First-principles data

PBEsol gives the Br_Te defect in a sheet of HfSiTe (hafnium silicon telluride) (under +0.5% of biaxial strain in its plane, 1 in 8) (remark: doubtful) a DOS near EF (about ±0.4 eV) of 0.280 states/eV per atom.

PBEsol predicts that the (100) surface of PtNiGeSi (space group Pmn21) (7.0 Å film) has a ⟨dNN⟩ of 2.330 angstrom, a film thickness (nucleus to nucleus) of 5.614 angstrom and a shortest nearest-neighbor distance of 2.223 angstrom.

PBEsol+D3(BJ) predicts that ordered Al0.25In0.25Ga0.5Sb (space group Pm, No. 6) (remark: doubtful: it includes the strain energy of another functional's geometry) has a heat of formation of 0.00 eV atom⁻¹.

LDA gives the (11-20) surface of GaBAsSb (space group R3m) (7.6 Å film) a surface formation energy of 0.89 J/m2.

HSE06 gives a 2D sheet of PbBr2 (lead bromide) a calculated max. energy gap near EF of 3.611 eV and a calculated ε(lowest unoccupied) − ε(highest occupied) of 3.611 eV.

PW91 predicts that the C_N defect (site 4 of 6) in InAl5N6 (space group P3m1, No. 156) (5.56% C) (remark: doubtful: the moment doesn't fit the electron count, so bands are partly filled on this k-mesh) has a total spin moment ms of the cell of 0.736 Bohr magnetons and a maximum spin magnetic moment on a single atom of 0.127 Bohr magnetons.

PBEsol predicts that the (11-20) ordered In0.5Al0.5As0.5Sb0.5 surface (space group P3m1, No. 156) (6.5 Å film) has an ionization energy of 5.12 eV.

PBE gives the (110) surface of B2 CoFe (space group Pm-3m) (6.0 Å film) (remark: doubtful: it includes the strain energy of another functional's geometry) a surface formation energy of 2.58 J/m2.

MACE-MPA-0 (machine-learned potential) predicts that wurtzite ZnO (space group P63mc) has a volume of 12.4 Å3/atom. Experimentally, it has a volume of 11.80 Å³/atom (diffraction).

PBE+rVV10L gives the (11-20) ordered PbS0.5Se0.5 surface (space group P3m1, No. 156) (10.1 Å film) a conduction band minimum below the vacuum level of 2.98 eV.

PBE predicts that ScGa3O6 (space group R-3, No. 148) has a CBM effective mass of 0.35 m0.

HSE06 predicts that the neutral V_Si defect (site 1 of 8) in Si4CGe3 (space group Pm, No. 6) (32-atom cell) has a calculated ε(lowest unoccupied) − ε(highest occupied) of 0.124 eV.